Simulation summary

Calculations on PrHfSbO6 (space group P312) with DFT-r2SCAN yield a lattice thermal conductivity along a at 300 K by the Boltzmann equation in r2SCAN of 6.93 W/(m K), a lattice thermal conductivity along b at 300 K by the Boltzmann equation in r2SCAN of 6.93 W/(m K), a lattice thermal conductivity along c at 300 K by the Boltzmann equation in r2SCAN of 5.10 W/(m K), a free path beyond which half of the heat is carried at 300 K by the Boltzmann equation in r2SCAN of 29.9 nm, a mean lattice thermal conductivity with one isotope of each element at 300 K by the Boltzmann equation in r2SCAN of 6.33 W/(m K) and a share of the heat-carrying phonons' scattering that is by four-phonon collisions at 300 K by the Boltzmann equation in r2SCAN of 4.2 %.
With DFT-r2SCAN, we obtain for Sr3Cu4Ge4 (013) (space group Immm) a surface energy of 1.0 J/m².
With AMSET without the carriers' screening of phonons (r2SCAN's bands fitted to HSE06's, with spin-orbit coupling), we obtain for PbSiO3 (lead metasilicate) (space group R-3) a mobility of electrons at 900 K by AMSET of 3 cm²/(V s), a peak power factor with electrons at 900 K by AMSET of 6.6 μW/(cm K²), a Seebeck coefficient with 10¹⁹ electrons per cm³ at 900 K by AMSET of -520 μV/K, a peak figure of merit with electrons at 900 K for an assumed lattice of 0.47, a mobility of electrons at 900 K by AMSET along the second-best axis of 3 cm²/(V s) and a rate at which polar phonons scatter electrons in the pure crystal at 900 K of 520.1 per ps.
With DFT-r2SCAN, we obtain for Zr5Au3 (110) (space group P4/mmm) a work function of 3.8 eV.
With DFT-PBEsol, we obtain for V6SiC3 (space group P21/m) (wavelength: 633, thickness: 10) a least plasma energy over polarisations of 2.18 eV, a ratio of the second-greatest to the greatest of the three principal plasma energies of 0.86, a reflectance at 633 nm of 57 %, a plasmonic quality −ε1/ε2 at 633 nm of 0.03, a lightness L* of 79 and a redness a* of 0.00.
With DFT-r2SCAN, we obtain for Mg2CdZn2Se5 (space group Imm2) a lattice thermal conductivity along a at 300 K by the Boltzmann equation in r2SCAN of 8.20 W/(m K), a lattice thermal conductivity along b at 300 K by the Boltzmann equation in r2SCAN of 5.11 W/(m K), a lattice thermal conductivity along c at 300 K by the Boltzmann equation in r2SCAN of 6.89 W/(m K), a free path beyond which half of the heat is carried at 300 K by the Boltzmann equation in r2SCAN of 103.4 nm, a mean lattice thermal conductivity with one isotope of each element at 300 K by the Boltzmann equation in r2SCAN of 6.97 W/(m K) and a share of the heat-carrying phonons' scattering that is by four-phonon collisions at 300 K by the Boltzmann equation in r2SCAN of 15.0 %.
Calculations on CoB (cobalt monoboride) (space group Pnma) with DFT-PBEsol yield a volume of 8 Å³ per atom. In experiments on CoB (Pnma), the volume is 7.86 Å³/atom (diffraction).
Calculations on TiMoC2 (10-14) (space group R-3m) with DFT-r2SCAN yield a surface energy of 1.4 J/m².